Calculated properties

2H delafossite CuAlO2, (10-10)-plane biaxial strain: +1.6% by DFT-LDA (remark: without LO-TO splitting) => highest zone-center phonon frequency 840 cm-1; vs experiment: unstrained CuAlO2 (delafossite, R-3m): highest zone-centre phonon = 767 cm⁻¹ (powder, Raman spectroscopy)